Simulation summary

With r²SCAN, we obtain for orthorhombic AlIn7Sb8 [Amm2, no. 38] an atomic volume of 34 Å^3/atom. With MACE-MPA-0 (machine-learned potential), we obtain for orthorhombic Ni4PtPd2Fe [Pmmm, no. 47] an atomic volume of 13 Å^3/atom. Calculations on trigonal NbHf2Te6 [P-31m, no. 162] (P-31m ordering, 33% unlike pairs) with r2SCAN+D3(BJ) yield an atomic volume of 29 Å^3/atom. With r2SCAN+SOC, we obtain for orthorhombic TiGe3 [Cmcm, no. 63] an atomic volume of 17 Å^3/atom. Calculations on B2 MgO (external pressure of 8 GPa) with WC yield an atomic volume of 9 Å^3/atom. Experimentally, MgO (Fm-3m) at ambient pressure has a volume of 9.35 Å³/atom (300 K, diffraction). With OFR2, we obtain for orthorhombic Hf5C4O [Immm, no. 71] an atomic volume of 12 Å^3/atom. With rev-vdW-DF2, we obtain for SiCl3 [R-3] (at 0.5 GPa) an atomic volume of 27 Å^3/atom. Calculations on orthorhombic Rh5Ti [Cmmm, no. 65] with GGA-PBEsol yield an atomic volume of 14 Å^3/atom. Calculations on tetragonal AlRu5Ti4 [P4/mmm, no. 123] (uniaxial strain ε = -1.2% along [100]) with r²SCAN yield an atomic volume of 14 Å^3/atom. With GGA-PBEsol, we obtain for tetragonal SnMnLi2Se4 [I-4, no. 82] ((110) biaxial strain, ε = -1.5%) an atomic volume of 24 Å^3/atom. With SCAN+rVV10, we obtain for tetragonal Zn2NiIr2OsTa2 [P-4m2, no. 115] an atomic volume of 14 Å^3/atom. With vdW-DF2, we obtain for cubic MgSr3O [Pm-3m, no. 221] an atomic volume of 31 Å^3/atom.